At the an optimally tuned hybrid (PBE-based) level, NaZnSb (P63/mmc) shows a tuned SR EXX fraction of 26.6 % and a spread of the Wannier function used for tuning of 4.48 Å².
According to r2SCAN meta-GGA, RbAuF2 (R-3m) has an average volume per atom of 25.9 Å^3/atom.
According to r2SCAN meta-GGA, CoK2Se2 (Ibam) has a ΔHf of -1.01 eV atom⁻¹.
At the r2SCAN meta-GGA level, Ag2Cd(CN)4 (C2/m) shows an average volume per atom of 18.3 Å^3/atom.
At the r2SCAN meta-GGA level, UB2O6 (C2/c) shows a total magnetic moment per atom of 0.00 μ_B/atom.
At the r2SCAN+rVV10 level, Co2RbTeO6 (Ama2) shows a ΔHf of -1.40 eV atom⁻¹.
At the HSE06 hybrid DFT level, ordered Cs0.5Rb0.5MgF3 (Fm-3m) shows a calculated minimum direct band gap of 9.03 eV.
At the r2SCAN meta-GGA level, NaTi2O4 (Fd-3m) shows a max. atomic moment of 0.26 Bohr magnetons, a μ0M of 0.11 T, a Fermi-level spin polarization magnitude of 25 % and an energetic preference for ferromagnetism over the lowest-lying alternative ordering of 4 meV per magnetic atom.
At the HSE06 hybrid DFT level, NaSbS2 (Fd-3m) shows a calculated bandgap of 1.87 eV. In experiments on NaSbS2 (C2/c), the optical gap is 1.73 eV (at room temperature, by diffuse reflectance, on a powder).
At the HSE06+D3 level, CuLiSe (P63/mmc) shows a total magnetic moment per atom of 0.00 μ_B/atom.
According to r2SCAN+rVV10, CdTeO3 (R-3) has a crystal density of 5.87 g/cc, an energy relative to competing phases of 71 meV per atom and a cohesive energy Ec of 3.70 eV atom⁻¹. Experimentally, CdTeO3 (cubic) has a density of 5.99 g/cm³.
At the r2SCAN+rVV10 level, Cs5SeI3 (P63/mcm) shows a total magnetic moment per atom of 0.00 μ_B/atom.
At the DFT (PBE) level, PtTi3B4 (P-6m2) (no spin) shows an average volume per atom of 10.5 Å^3/atom.
According to r2SCAN meta-GGA, AgCuPt3K (P6/mmm) has a calculated bandgap of 0.00 eV.
At the r2SCAN meta-GGA level, CdPd2Ti6 (I4/mmm) shows a G of 56 GPa and a tensile modulus of 148 GPa.
At the r2SCAN+rVV10 level, NbCuBaSe4 (C2) shows a calculated bandgap of 1.57 eV.
According to DFT (PBE), PdLaHTe (P3m1) has an average volume per atom of 20.4 Å^3/atom.
According to HSE06 hybrid DFT, MgAc2SiO6 (Fm-3m) has a ΔHf of -3.25 eV atom⁻¹.
At the r2SCAN meta-GGA level, a (110)-oriented surface of rutile MgF2 (P42/mnm) shows a γ_surf of 0.78 J m⁻².
At the r2SCAN meta-GGA level, Rb7La2Co3 (R-3m) shows a ΔHf of 0.04 eV atom⁻¹.
According to r2SCAN+rVV10, Ni5U2O12 (R-3) has a ΔHf of -2.02 eV atom⁻¹.
According to r2SCAN meta-GGA, InAuZr (F-43m) has a crystal density of 9.89 g/cc, an energy relative to competing phases of -76 meV per atom and a cohesive energy Ec of 4.45 eV atom⁻¹.
According to r2SCAN meta-GGA, SrSiO3 (P21/c) has a calculated bandgap of 5.20 eV.
According to r2SCAN meta-GGA, SrAgSF (P4/nmm) has a ΔHf of -2.27 eV atom⁻¹.